First-principles data

| crystal | space group | case | method | remark | result | experiment |
|---|---|---|---|---|---|---|
| tetragonal SrAuGe3 | I4mm, no. 107 | - | DFT-PBEsol | - | average volume per atom 21.2 Å^3/atom | - |
| monoclinic Mn2PdNi6 | C2/m, no. 12 | - | MS1 | doubtful: it includes the strain energy of another functional's geometry | formation energy from the elements -0.13 eV/atom | - |
| LaFeC2 | Cc | on the lattice of CeFeC2 | PBEsol+DMFT | - | largest persistent d-electron local moment in the paramagnet 0.648 μB; largest equal-time local magnetic moment of any d shell 1.845 μB; ratio of the quasiparticle effective mass to the band mass 1.775 | - |
| rhombohedral Mg4PdPt2 | R-3m, no. 166 | - | MS2 | doubtful: it includes the strain energy of another functional's geometry | formation energy from the elements -0.66 eV/atom | - |
| trigonal ordered Mg0.25Cd0.25Hg0.5Se | P3m1, no. 156 | -2% biaxial strain parallel to (0001) | PET-OMAD-S (machine-learned potential) | - | energy difference ΔE with respect to the unstrained lattice 5.412 meV per atom; ⟨σ_∥⟩ (tension positive) -1.599 GPa | - |
| Zn2SSe | Cm | -0.5% uniaxial strain along [100] | Stillinger-Weber (force field) | - | energy difference ΔE with respect to the unstrained lattice 0.133 meV per atom; axial stress under uniaxial loading (tensile positive) -0.390 GPa | - |
| tetragonal Sc5Co4Si | P4/mmm, no. 123 | - | DFT-HSE06 | - | density of electronic states g(E) within roughly 0.2 eV on either side of the Fermi level 0.296 states/eV per atom; polycrystalline shear modulus in the Voigt-Reuss-Hill approximation 68.41 GPa; E_Hill 162.4 GPa; single-crystal elastic constant C11 157.0 GPa; single-crystal elastic constant C12 48.68 GPa; single-crystal elastic constant C13 48.72 GPa | - |
| hexagonal CdMoN2 | P63mc, no. 186 | - | PET-OMAD-S (machine-learned potential) | - | polycrystalline shear modulus in the Voigt-Reuss-Hill approximation 97.11 GPa; E_Hill 252.3 GPa; single-crystal elastic constant C11 377.6 GPa; single-crystal elastic constant C12 134.1 GPa; single-crystal elastic constant C13 100.8 GPa; single-crystal elastic constant C33 459.2 GPa | - |
| rhombohedral AlGaS3 | R3m, no. 160 | - | r²SCAN+rVV10 | - | CBM effective mass 0.31 m₀ | - |
| trigonal NiPt4Al5 | P3m1, no. 156 | - | DFT-r2SCAN | - | formation energy from the elements -0.50 eV/atom | - |
| C4H2N4S4 | C2/c | at 1.5 GPa | DFT (LDA) | doubtful | CBM effective mass 2.23 m₀ | - |
| tetragonal Zr3Au2In | P4/mmm, no. 123 | ε_[001] = +2%, uniaxial | MS2 | doubtful | energy difference ΔE with respect to the unstrained lattice 2.982 meV per atom | - |
| monoclinic SnCdSSe | P2/m, no. 10 | -1.6% biaxial strain parallel to (001) | DFT-r2SCAN | - | average volume per atom 23.5 Å^3/atom | - |
| PtPdV6Si4 | Pm | - | mBEEF | - | density of electronic states g(E) within roughly 0.4 eV on either side of the Fermi level 0.655 states/eV per atom | - |
| GeC | R3m | on the lattice of SiC | DFT-PBEsol | - | frequency of the lowest Γ-point optical mode (negative values denote imaginary frequencies) 21.50 cm⁻¹ | - |
| rhombohedral BaZrN2 | R-3m, no. 166 | (10-10) plane strained biaxially by +1.6%, remaining dimensions unchanged | DFT-PBEsol | - | ⟨v_F⟩ 2.995 10⁵ m/s; energy difference ΔE with respect to the unstrained lattice 8.471 meV per atom; ⟨σ_∥⟩ (tension positive) 5.682 GPa | - |
| Sr2Ca2Sb2Te | I4/mmm | - | MACE-MPA-0 (machine-learned potential) | - | frequency of the lowest Γ-point optical mode (negative values denote imaginary frequencies) -34.35 cm⁻¹ | - |
| tetragonal PbHfO3 | I4/mcm, no. 140 | - | DFT-HSE06 | - | average volume per atom 13.8 Å^3/atom | PbHfO3 (Pbam): volume 14.10 Å³/atom (100 K, diffraction) |
| tetragonal CaHfN2 | P4/nmm, no. 129 | - | DFT (LDA) | - | formation energy from the elements -1.74 eV/atom | - |
| MgIn2SiO6 | R-3 | on the lattice of MgY2SiO6 | DFT-r2SCAN | - | harmonic mean of the directional hole effective masses 2.240 m₀; polycrystalline shear modulus in the Voigt-Reuss-Hill approximation 92.81 GPa; E_Hill 232.4 GPa; single-crystal elastic constant C11 326.4 GPa; single-crystal elastic constant C12 122.5 GPa | - |
| orthorhombic CO2 | Pbcn, no. 60 | P = 1 GPa | HSE06+D3 | doubtful | harmonic mean of the directional hole effective masses 2.897 m₀ | - |
| cubic NbAl3 | Pm-3m, no. 221 | - | MVS | - | calculated energy gap 0.00 eV | NbAl3 (tI8 (Al3Ti type), I4/mmm): band gap 0 eV (a metal, no gap) |
| trigonal Sn3SeS3Te2 | P3m1, no. 156 | - | DFT (LDA) | - | calculated energy gap 0.00 eV | - |
| monoclinic Mo5Pt3Ni2 | Cm, no. 8 | P = 10 GPa | DFT (LDA) | - | density of electronic states g(E) within roughly 0.2 eV on either side of the Fermi level 0.830 states/eV per atom | - |
| tetragonal U2RhC2 | I4/mmm, no. 139 | - | MACE-MPA-0 (machine-learned potential) | - | average volume per atom 14.8 Å^3/atom | - |
| hexagonal WO3 | P6/mmm | - | DFT-HSE06 | doubtful | harmonic mean of the directional hole effective masses 1.739 m₀ | - |
| monoclinic Ca5B3O9F | Cm, no. 8 | shear strain of +6.75% between the [100] and [010] directions | DFT-r2SCAN | - | median energy of optical excitations 11.09 eV; energy difference ΔE with respect to the unstrained lattice 7.963 meV per atom; shearing stress 3.013 GPa | - |
| cubic BeTe | F-43m, no. 216 | ε_[110] = -2.4%, uniaxial | GLLB-SC | - | harmonic mean of the directional hole effective masses 0.296 m₀ | - |
| hexagonal Hf3Rh2PdAl3 | P-62m, no. 189 | - | MS-B86bl | - | average volume per atom 16.9 Å^3/atom | - |
| LaYH2I4 | C2/m | - | PET-OMat-S+D3(BJ) (machine-learned potential) | - | formation energy from the elements -1.54 eV/atom | - |
| monoclinic AgGa2S3Cl | Cm, no. 8 | - | DFT-r2SCAN | - | CBM effective mass 0.27 m₀ | - |
| orthorhombic W2NiPt | Pmmm, no. 47 | - | MACE-MPA-0 (machine-learned potential) | - | average volume per atom 14.5 Å^3/atom | - |